Computed values

Ca2Mg3Si [R-3m], Ga substituting for Si, 1 in 4 by PBE => lattice constant a 5.966 Å, lattice constant c 14.72 Å, mean distance from the doped site to its 6 nearest neighbours 3.023 Å, change in volume per atom 1.126 %
HInO2 [Pmn21], (100) surface, 9.9 Å film by PBEsol => calculated smallest direct gap 1.781 eV; vs experimental value: HInO2 (Pmn21): optical gap = 3.7 eV (at an unstated temperature, by diffuse reflectance, on a powder)
Pb2SnS2Te [P3m1] by PBE => lattice constant a 4.335 Å, lattice constant c 10.73 Å
Co2Pd (110) surface [I4/mmm], 5.6-Å-thick slab by PBE => work function 4.79 eV
rock-salt YSb [Fm-3m], (001) surface, 6.1 Å film by revPBE => work function 3.63 eV
TiW3Cu4 [I4mm] by PBE => density of states within about 0.4 eV of the Fermi level 0.816 states/eV per atom, energy of mixing from TiCu and WCu in the P4/nmm structure 27.09 meV/atom
Ba2ZnTeO6 [Fm-3m], Au substituting for Zn, 1 out of 4 by PBEsol (remark: doubtful) => net spin moment of the cell 0.481 μB, largest spin moment on one atom 0.237 μB
Ta2CS (11-20) surface [R-3m], 14.6-Å-thick slab by PBE (remark: doubtful: it includes the strain energy of another functional's geometry) => surface energy 2.03 J/m²
AlCl3 [C2/m] by PBE+D3(BJ) => volume 22.1 Å³ per atom; vs experimental value: volume = 22.09 Å³/atom (diffraction)
ordered Ta0.25Nb0.75 (110) surface [Fm-3m], 6.9-Å-thick slab by PBEsol => work function 4.76 eV
ordered Mg0.75Zn0.25O (11-20) surface [R-3m], 6.0-Å-thick slab by PBE => electron affinity 3.39 eV
ordered GaSe0.5S0.5 [P-6m2], Cd substituting for Ga (next to 1 Ga and 3 Se), 1 out of 16 by LDA (remark: doubtful: it includes the strain energy of another functional's geometry) => substitution energy 1.26 eV
ordered Mg0.25Zn0.75O (010) surface [Amm2], 4.0-Å-thick slab by WC (remark: doubtful: it includes the strain energy of another functional's geometry) => surface energy 2.97 J/m²
Tl3AsSe3 [R3m], (11-20) surface, 14.6 Å film by revPBE => ionization energy 4.38 eV
CsCl-type LaHg (110) surface, 8.3-Å-thick slab by LDA => work function 3.47 eV
Cs2LiIrC6N6 [Fm-3m], neutral Cs vacancy, 32-atom cell by r2SCAN => net spin moment of the cell 1 μB, largest spin moment on one atom 0.254 μB
RbKCl2 [P4/mmm], (110) surface, 19.7 Å film by r2SCAN+SOC (remark: doubtful: it includes the strain energy of another functional's geometry) => surface energy 0.13 J/m²
BiSb3 [R3m] by PBEsol => volume 31.1 Å³ per atom
In4GaAlP6 [Cm] by PBE => hole mass (harmonic mean over directions) 0.165 m_e
VCoAg (100) surface [Imm2], 7.5-Å-thick slab by PBE (remark: doubtful) => work function 4.13 eV
InGaAl2Sb4 [Cm] by PBE+D3 => electron effective mass 0.04 electron masses
HfZrN2 [Pmma] by WC => density of states within about 0.4 eV of the Fermi level 0.251 states/eV per atom
NaSi2 (001) surface [P4_132], 6.4-Å-thick slab by PBE => electron affinity 3.91 eV
CuBiOTe (100) surface [P4/nmm], 6.0-Å-thick slab by r2SCAN (remark: doubtful) => density of states within about 0.2 eV of the Fermi level 0.148 states/eV per atom
ordered Hg0.5Zn0.5S (11-20) surface [R3m], 7.9-Å-thick slab by PBEsol => ionization energy 5.89 eV
Na4Zn2SnGeO8 [P-1] by MACE-MPA-0+D3(BJ) (machine-learned potential) => transverse speed of sound in a polycrystal 3.530 km/s, elastic Debye temperature 523.9 K
Fe2CoPd (110) surface [P4/mmm], 3.8-Å-thick slab by PBE (remark: doubtful: it includes the strain energy of another functional's geometry) => surface energy 2.19 J/m²
zinc-blende InP (110) surface, 8.3-Å-thick slab by PBEsol => surface energy 0.69 J/m²; vs experimental value: surface energy = 0.86 J/m² ((110) face, fracture surface energy)
Cd3Se2Te [P3m1] by bond-order (force field) => volume 29.5 Å³ per atom
1T-NiTe2 (10-10) surface [P-3m1], 13.3-Å-thick slab by PBE => mean distance to the nearest neighbour 2.545 Å, distance between the film's outermost nuclei 12.01 Å, shortest distance between two atoms 2.524 Å
Ge3C [P3m1], (11-20) surface, 3.6 Å film by optB88-vdW => calculated band gap 0.00 eV
MoGeSi [Cmcm] by MACE-MPA-0 (machine-learned potential) => volume 14.5 Å³ per atom